DFT results

Formula & Space group & Case & Functional & Remark & Result & lab value \\
\hline
yttrium hypocarbide & Cmcm & - & DFT-PBEsol & - & volume 23 Å³/atom & Y2C (R-3m): volume = 22.71 Å³/atom (diffraction) \\
CsKP2O4 & C2 & - & DFT-r2SCAN & without LO-TO splitting & top optical phonon 873 cm-1 & - \\
N$_{6}$VWZr$_{4}$ & C2/m & - & LDA+SOC & not the ground state; doubtful: it includes the strain energy of another functional's geometry & energy of mixing from Zr2VN3 and Zr2WN3 in the Immm structure -10.07 meV/atom & - \\
CsNaSb$_{2}$Sn$_{2}$ & P$\bar{3}$m1 & - & LAK & doubtful: it includes the strain energy of another functional's geometry & energy of formation -0.2 eV/atom & - \\
AuCl$_{2}$INaRb$_{3}$ & Pm & - & MACE-MPA-0+D3(BJ) (machine-learned potential) & - & shear modulus (Hill average) 6.76 GPa; Young's modulus (Hill average) 17.89 GPa; Poisson's ratio (Hill average) 0.322; longitudinal speed of sound in a polycrystal 2.582 km/s; transverse speed of sound in a polycrystal 1.322 km/s; elastic Debye temperature 133.3 K & - \\
NaPt$_{2}$Se$_{3}$ & R$\bar{3}$m & - & EV93 & - & hole mass (harmonic mean over directions) 0.758 m_e & - \\
TaNbPd2 & P4mm & - & PET-MAD-S 1.6 (machine-learned potential) & - & energy of formation -0.4 eV/atom & - \\
AsS$_{2}$Y$_{3}$ & P$\bar{3}$m1 & - & DFT-PBEsol & without LO-TO splitting & top optical phonon 283 cm-1 & - \\
Al$_{3}$AuCuNiZr$_{3}$ & P$\bar{6}$ & - & sX-LDA & - & calculated band gap 0.0 eV & - \\
AgNi$_{2}$PdSn$_{2}$ & Cmmm & (100) biaxial strain, ε = +2.4% & DFT-r2SCAN & - & volume 18 Å³/atom & - \\
SrV2PdO8 & P-3 & - & r²SCAN+D3(BJ)-ATM & - & mean electron mass 2.80 m_e & - \\
In4AlP4As & I-4m2 & at 1 GPa & PET-OMAD-S (machine-learned potential) & without LO-TO splitting & top optical phonon 407 cm-1 & - \\